First-principles data

* YbBi2O4Cl in P4/mmm: DFT (PBEsol) non-f band gap (PBEsol, valence from the Hubbard-I limit) 1.4 eV
* MnNb3O6 in C2/m: r²SCAN+U smaller of the donor d-orbital contribution to the VBM and the acceptor d-orbital contribution to the CBM 1 %
* CsAu3P6 in P2/m: r2SCAN meta-GGA shear modulus of elasticity 18 GPa, elastic modulus 46 GPa
* Li6NbPS8 in Pm: HSE06 hybrid DFT calculated energy band gap 3.33 eV
* Lu3Cu4Si4 in Immm: r2SCAN meta-GGA crystallographic density Dx 8.51 g/cm^3, energy above the convex hull of competing phases -23 meV/atom, cohesive energy of the solid 4.95 eV per atom, total density of states (TDOS) at EF 0.20 per eV per atom
* BaPb in P4/mmm: DFT (PBE) net spin moment 0.00 μB/atom
* ZnBeTe2 in P-4m2: r²SCAN+rVV10 B0 56 GPa
* Cs2Bi2ZrSe6 in P-31m: r²SCAN+rVV10 crystallographic density Dx 5.56 g/cm^3, cohesive energy of the solid 3.73 eV per atom
* HfBeGa in P63/mmc: r2SCAN meta-GGA shear modulus of elasticity 101.3 GPa, elastic modulus 243 GPa
* MnFeNbO6 in R3: r²SCANh calculated energy band gap 2.95 eV
* Hg2TeI2 in Cc: HSE06 hybrid DFT calculated energy band gap 2.00 eV
* La(OH)3·5H2O in P1: r²SCAN+rVV10 crystallographic density Dx 2.47 g/cm^3, energy above the convex hull of competing phases 49 meV/atom, cohesive energy of the solid 3.96 eV per atom
* NaSnSb in P63mc: HSE06 hybrid DFT formation energy -0.28 eV per atom
* MnThSe3 in Cmcm: r2SCAN meta-GGA shear modulus of elasticity 34 GPa, elastic modulus 87 GPa
* Co(OH)2F in P212121: r²SCAN+U+rVV10 net spin moment 0.00 μB/atom
* CaBr2·6H2O in P321: r²SCAN+D3 formation energy -1.27 eV per atom [lab value: formation enthalpy = -597.2 kcal/mol for CaBr2(H2O)6 (298 K)]
* SnBiAsTe in F-43m: r²SCAN+rVV10 atomic volume 28.8 Å^3/atom
* MnAsTe in P213: r2SCAN meta-GGA crystallographic density Dx 6.15 g/cm^3, cohesive energy of the solid 3.10 eV per atom, total density of states (TDOS) at EF 0.29 per eV per atom
* zincblende ZnTe: HSE06 hybrid DFT calculated minimum vertical gap between the valence and conduction bands 2.32 eV [lab value: band gap = 2.3 eV (zincblende)]
* K2O in P-62m: r2SCAN meta-GGA formation energy -1.12 eV per atom [lab value: K2O (Fm-3m): formation enthalpy = -361.5 kJ/mol (298 K)]
* TlYI4 in C2/c: r2SCAN meta-GGA formation energy -1.34 eV per atom
* Ta5WTe4 in C2/m, no spin: r²SCAN+rVV10 formation energy -0.26 eV per atom
* OH2BrCl3 in Cm: r2SCAN meta-GGA atomic volume 24.4 Å^3/atom
* Bi3O4F in P2/c: r2SCAN meta-GGA net spin moment 0.00 μB/atom
* Cs2SeO3 in P-3m1: r²SCAN+rVV10 net spin moment 0.00 μB/atom
* LiTaO3 in R-3c: r2SCAN meta-GGA calculated energy band gap 3.78 eV [lab value: LiTaO3 (R3c): band gap = 4.5 eV (UV absorption edge)]
* WOCl4 in I4: G₀W₀@r²SCAN lowest direct QP gap from one-shot GW starting from r2SCAN 3.72 eV, Eg,dir − Eg (G0W0 on r2SCAN) 0.10 eV
* CaCd2P2 in P-3m1: r2SCAN meta-GGA crystallographic density Dx 4.84 g/cm^3, energy above the convex hull of competing phases -102 meV/atom, cohesive energy of the solid 2.92 eV per atom [lab value: density = 4.87 g/cm³ (CaAl2Si2 type, X-ray density, X-ray diffraction)]
* NaBeAs in P63/mmc: HSEsol formation energy -0.49 eV per atom
* TlBiCu2O4 in Imm2: r²SCAN+rVV10 calculated minimum vertical gap between the valence and conduction bands 1.04 eV
* Ca2NiSn2 in C2/m: r2SCAN meta-GGA atomic volume 24.6 Å^3/atom
* K2AgCl3 in P63/mmc: r²SCAN+rVV10 formation energy -1.66 eV per atom